Computed values

4H-barium ruthenium trioxide; DFT-HSE06; theoretical Eg^dir 1.03 eV
Na2GeSe3 (space group P21/c); DFT-HSE06; theoretical Eg^dir 2.68 eV; theoretical SOC-corrected band gap 2.64 eV; vs experiment: band gap = 2.6 eV (absorption edge in optical transmission)
triclinic Mo3Te2Se7Br10 (space group P-1, #2); DFT-HSE06; theoretical Eg^dir 2.45 eV; theoretical SOC-corrected band gap 2.32 eV; theoretical smallest direct gap including spin–orbit coupling (SOC) 2.39 eV
triclinic Cu5Mn2O10 (space group P-1, #2); DFT-HSE06; theoretical Eg^dir 2.80 eV
orthorhombic tritantalum pentanitride; GW (G0W0 from r2SCAN); theoretical Eg^dir 2.45 eV; VBM quasiparticle weight Z 0.76; QP weight at the CBM 0.79; theoretical SOC-corrected band gap 2.20 eV; theoretical smallest direct gap including spin–orbit coupling (SOC) 2.45 eV
triclinic C6H15Cl2N (space group P-1, #2); DFT-HSE06; theoretical Eg^dir 6.09 eV; theoretical SOC-corrected band gap 6.07 eV
trigonal CaMn2Bi2 (space group P-3m1, #164); DFT-HSE06; theoretical Eg^dir 1.22 eV
monoclinic Rb2PbZn2S4 (space group C2/m, #12); DFT-HSE06; theoretical Eg^dir 2.53 eV; theoretical SOC-corrected band gap 2.07 eV; theoretical smallest direct gap including spin–orbit coupling (SOC) 2.32 eV
C24H28EuLiN8S4 (space group C2); r2SCAN+rVV10; theoretical Eg^dir 0.34 eV
Mn(H2SO4)2(HSO4)2 (space group P21/c); DFT-HSE06; theoretical Eg^dir 6.75 eV
tetragonal LiBaAlBi2 (space group I-4m2, #119); DFT-HSE06; theoretical Eg^dir 0.30 eV; theoretical SOC-corrected band gap 0.00 eV
CeErSe3 (space group Cmcm); DFT-HSE06 (remark: 4f levels left out); theoretical Eg^dir 1.56 eV